DFT results

With HSE06 hybrid DFT, we obtain for zinc cyanamide (space group I-42d) (at p = 2 GPa) an a-axis length of 8.768 Å, a cell parameter along the c axis of 5.409 Å, a density of 3.367 g/cm³, a mean nearest-neighbour distance of 1.407 Å, a shortest center-to-vertex distance in the Zn coordination polyhedron of 1.977 Å and a longest Zn bond length in the first coordination shell of 2.028 Å. When ZnCN2 (I-42d) at ambient pressure is measured, a = 8.805, c = 5.433 Å (293 K, diffraction). With HSE06 hybrid DFT, we obtain for orthorhombic IrV ([010] axis strained uniaxially by +1.2%) a density of states within about 0.2 eV of the Fermi energy of 0.149 states/eV per atom, an E_strained − E_unstrained of 2.293 meV per atom and a uniaxial stress σ (positive in tension) of 4.517 GPa.